Q: What does r2SCAN give for Cd2Zn4Se4STe [P1]?
A: The frequency of the lowest Γ-point optical mode (negative values denote imaginary frequencies) is 45.36 cm^-1, the one-third of the trace of the high-frequency dielectric tensor is 6.429 and the mean long-wavelength refractive index is 2.535.

Q: What does PET-OMat-S (machine-learned potential) give for LaCo2Ga2B [P4/mmm] (+3.38% shear strain between [100] and [001])?
A: The frequency of the lowest Γ-point optical mode (negative values denote imaginary frequencies) is 101.0 cm^-1.

Q: What does PBEsol give for ordered Sr0.25Ca0.75O [#221]?
A: The frequency of the lowest Γ-point optical mode (negative values denote imaginary frequencies) is 149.4 cm^-1, the one-third of the trace of the high-frequency dielectric tensor is 3.873, the mean long-wavelength refractive index is 1.968 and the double refraction (ne − no) is 0.000.

Task: estimate the PBEsol result for Pb2ZrHfO6 [#160].
Answer: frequency of the lowest Γ-point optical mode (negative values denote imaginary frequencies) -78.61 cm^-1

Task: estimate the MACE-MPA-0+D3(BJ) (machine-learned potential) result for Cu2CdGeTe4 [I-42m].
Answer: frequency of the lowest Γ-point optical mode (negative values denote imaginary frequencies) 38.85 cm^-1

Task: estimate the PET-OMat-S (machine-learned potential) result for V2Pd8NiRu [#12] (uniaxial strain ε = +0.8% along [010]).
Answer: frequency of the lowest Γ-point optical mode (negative values denote imaginary frequencies) -66.32 cm^-1

Q: What does r2SCAN give for V2Ir3 [#71] (under 12 GPa pressure)?
A: The frequency of the lowest Γ-point optical mode (negative values denote imaginary frequencies) is 91.53 cm^-1.

Task: estimate the SevenNet-0 (machine-learned potential) result for MoPt5 [Cmmm].
Answer: frequency of the lowest Γ-point optical mode (negative values denote imaginary frequencies) 58.07 cm^-1

In experiments on CuSbS2 (Pnma), the thermal conductivity is 1.5 W/(m K) (300 K).
Q: What does r2SCAN give for chalcostibite copper antimony disulfide?
A: The frequency of the lowest Γ-point optical mode (negative values denote imaginary frequencies) is 35.14 cm^-1, the mean phonon thermal conductivity κph at a temperature of 300 K is 3.155 W m⁻¹ K⁻¹ and the lattice thermal conductivity (κxx + κyy + κzz)/3 at 300 K with one isotope per element is 3.165 W m⁻¹ K⁻¹.

Task: estimate the PBEsol result for Sc2TiNbGe2 [#115].
Answer: frequency of the lowest Γ-point optical mode (negative values denote imaginary frequencies) 123.1 cm^-1

Q: What does vdW-DF-cx give for SrBaNI [#164]?
A: The frequency of the lowest Γ-point optical mode (negative values denote imaginary frequencies) is 38.45 cm^-1.

Measurements on unstrained TeO2 (P41212) find a refractive index of 2.26 (at 633 nm). Measurements on unstrained TeO2 (alpha, tetragonal paratellurite, P41212) find an electronic permittivity of 5.38 (single crystal, along c, 300 K, FT-IR reflectance).
Q: What does r2SCAN give for gamma-tellurium dioxide [#19] (+4.5% [010]/[001] shear strain)?
A: The frequency of the lowest Γ-point optical mode (negative values denote imaginary frequencies) is 53.64 cm^-1, the one-third of the trace of the high-frequency dielectric tensor is 4.567 and the mean long-wavelength refractive index is 2.137.

Task: estimate the PBEsol result for FeCu2Zn4 [#139].
Answer: frequency of the lowest Γ-point optical mode (negative values denote imaginary frequencies) 64.80 cm^-1

Q: What does r2SCAN give for TaAlPt3 [Cmcm]?
A: The frequency of the lowest Γ-point optical mode (negative values denote imaginary frequencies) is -28.62 cm^-1.

Task: estimate the PBEsol result for RhNi2Zn3 [#123].
Answer: frequency of the lowest Γ-point optical mode (negative values denote imaginary frequencies) 119.4 cm^-1, basal-plane ρe-ph at 300 K 5.888 μΩ cm, ρph(300 K) along c 8.159 μΩ cm, e-ph coupling constant 0.123 and electron MFP at 300 K 22.52 nm

Task: estimate the PBEsol result for Cd3Sb2 [#164].
Answer: frequency of the lowest Γ-point optical mode (negative values denote imaginary frequencies) 42.43 cm^-1

Task: estimate the PBEsol result for Ag3As11 [Cm] (+2% biaxial strain in the (001) plane, other dimensions held).
Answer: frequency of the lowest Γ-point optical mode (negative values denote imaginary frequencies) 38.13 cm^-1

Q: What does MACE-MPA-0 (machine-learned potential) give for Y4VP2Se [P2/m]?
A: The frequency of the lowest Γ-point optical mode (negative values denote imaginary frequencies) is 54.22 cm^-1.

Task: estimate the r2SCAN+D3(BJ) result for SrCaSn2O6 [#44].
Answer: frequency of the lowest Γ-point optical mode (negative values denote imaginary frequencies) 16.24 cm^-1, one-third of the trace of the high-frequency dielectric tensor 3.922 and mean long-wavelength refractive index 1.980

Q: What does r2SCAN+D3(BJ) give for carbon disulfide (CS2) [#64]?
A: The frequency of the lowest Γ-point optical mode (negative values denote imaginary frequencies) is 38.44 cm^-1.

Q: What does PBEsol give for NaCaTeI [R3m]?
A: The frequency of the lowest Γ-point optical mode (negative values denote imaginary frequencies) is 57.66 cm^-1, the one-third of the trace of the high-frequency dielectric tensor is 4.811, the mean phonon thermal conductivity κph at a temperature of 300 K is 1.038 W m⁻¹ K⁻¹, the phonon thermal conductivity perpendicular to the c-axis at 300 K is 1.231 W m⁻¹ K⁻¹, the κL along the c axis at 300 K is 0.651 W m⁻¹ K⁻¹ and the lattice thermal conductivity (κxx + κyy + κzz)/3 at 300 K with one isotope per element is 1.041 W m⁻¹ K⁻¹.

Q: What does r2SCAN give for Ga3AlP2As2 [#25] (under 1.5 GPa pressure)?
A: The frequency of the lowest Γ-point optical mode (negative values denote imaginary frequencies) is 73.90 cm^-1, the one-third of the trace of the high-frequency dielectric tensor is 9.495 and the mean long-wavelength refractive index is 3.081.

Task: estimate the r2SCAN result for Mg2PN3 [Cmc21] (+2% biaxial strain in the (100) plane).
Answer: frequency of the lowest Γ-point optical mode (negative values denote imaginary frequencies) 229.7 cm^-1, one-third of the trace of the high-frequency dielectric tensor 4.004 and mean long-wavelength refractive index 2.001

Task: estimate the PET-OMAD-S (machine-learned potential) result for Pb3Sn2S4Se [#160].
Answer: frequency of the lowest Γ-point optical mode (negative values denote imaginary frequencies) 32.18 cm^-1

Task: estimate the HISS result for MgCu2Ga [#123] (+1.2% [100]/[001] shear strain).
Answer: frequency of the lowest Γ-point optical mode (negative values denote imaginary frequencies) 83.71 cm^-1

Task: estimate the PET-MAD-S 1.6+D3(BJ) (machine-learned potential) result for GaBr2I [P-1] (at 2 GPa).
Answer: frequency of the lowest Γ-point optical mode (negative values denote imaginary frequencies) 39.30 cm^-1

Task: estimate the PBEsol result for CuAg [Pmmn].
Answer: frequency of the lowest Γ-point optical mode (negative values denote imaginary frequencies) 74.20 cm^-1, e-ph coupling constant 0.198 and electron MFP at 300 K 28.31 nm

Task: estimate the PBEsol result for ZnPb3S3Se [#160].
Answer: frequency of the lowest Γ-point optical mode (negative values denote imaginary frequencies) 32.40 cm^-1

Q: What does HSE06 give for Ni2Al [#227]?
A: The frequency of the lowest Γ-point optical mode (negative values denote imaginary frequencies) is -40.42 cm^-1.

Q: What does GFN1-xTB (tight binding) give for Ti6N [#162] (biaxial ε∥ = +1%, (0001) plane)?
A: The frequency of the lowest Γ-point optical mode (negative values denote imaginary frequencies) is 166.2 cm^-1.

Q: What does HSE06 give for TaNbTi [#74] (in the unit cell of TaNbMn) (remark: doubtful: it relaxed to a cell whose proportions differ from the given one's by over 8%)?
A: The frequency of the lowest Γ-point optical mode (negative values denote imaginary frequencies) is -101.9 cm^-1.

Q: What does PBEsol give for Ca2InPN4 [#31]?
A: The frequency of the lowest Γ-point optical mode (negative values denote imaginary frequencies) is 76.97 cm^-1.